Calculations on the titanium iron sulfide Ti₄FeS₈ (C2/m, No. 12) (at 5 GPa) with PBEsol yield a cell volume per atom of 15.2 Å³/atom. Experiment gives Ti4FeS8 (C2/m) at ambient pressure a volume of 17.82 Å³/atom (diffraction).
Calculations on KCaCO₃F (P6̄m2, No. 187) (+2% biaxial strain in the (0001) plane) with PBE yield an average electron effective mass of 0.61 m₀.
Calculations on the sodium bismuth titanium oxide NaBiTi₂O₆ (R3, No. 146) with PBEsol yield a direction-averaged hole mass m_h (harmonic mean) of 2.179 m₀.
With PW91, we obtain for the zirconium tungsten germanide ZrWGe (P3m1, No. 156) (remark: doubtful: it includes the strain energy of another functional's geometry) an E_f of 0.11 eV atom⁻¹.
With PBE, we obtain for raspite (PbWO₄) (+0.5% uniaxial strain along [100]) a direction-averaged hole mass m_h (harmonic mean) of 0.769 m₀, an E_strained − E_unstrained of 0.014 meV per atom and a uniaxial tensile stress (negative in compression) of 0.233 GPa.
With r²SCAN+rVV10, we obtain for ordered SrCl₀.₄Br₁.₆ (P4/n, No. 85) a calculated direct gap E_g,dir of 5.202 eV.
With PBE, we obtain for ordered Ta₀.₂₅Nb₀.₇₅C (Pmmm, No. 47) (+3% uniaxial strain along [001], other dimensions held) a near-Fermi-level density of states (DOS, window half-width ≈ 0.2 eV) of 0.358 states/eV per atom.
Calculations on Pd (Fm-3m) with PBE yield a near-Fermi-level density of states (DOS, window half-width ≈ 0.2 eV) of 2.245 states/eV per atom, a ⟨v_F⟩ of 2.748 10⁵ m/s, a Hill shear modulus of 43.60 GPa, a Hill Young's modulus E_H of 120.4 GPa, an elastic modulus C11 of 200.9 GPa and an elastic modulus C12 of 152.9 GPa. In experiments on Pd (Fm-3m), the shear modulus is 44 GPa (ultrasonic pulse-echo overlap), the Young's modulus is 123 GPa (polycrystal, 293 K), the C11 is 227.1 GPa (single crystal, 300 K) and the C12 is 176 GPa (fcc, 298 K).
With PBE+D3(BJ), we obtain for HfSSe (P3m1, No. 156) (-0.5% biaxial strain in the (0001) plane) a lowest optical-branch frequency at the BZ center (negative for an imaginary mode) of 108.1 cm-1.
With PET-MAD-S 1.6 (machine-learned potential), we obtain for the Zr-Pd-Au-Zn compound ZrPd₄AuZn₂ (R3̄m, No. 166) an elastic modulus C11 of 173.0 GPa, an elastic modulus C12 of 130.3 GPa, an elastic modulus C13 of 97.00 GPa, an elastic modulus C33 of 201.3 GPa and an elastic modulus C44 of 11.83 GPa.
Calculations on the vanadium niobium tantalum silicide VNbTa₂Si₂ (Amm2, No. 38) (at 6 GPa) with r²SCAN yield a unit-cell parameter a of 4.396 Å, a unit cell dimension b of 3.394 Å, a c-axis lattice parameter of 12.15 Å, a ρ_calc of 10.29 g/cm³, a mean nearest-neighbour distance of 2.534 Å and a ⟨d⟩ from the V site to its 10 NNs of 2.746 Å.
Calculations on Zn2STe (P3m1) (+1.12% shear strain between [1-100] and [11-20]) with LDA yield an average electron effective mass of 0.11 m₀.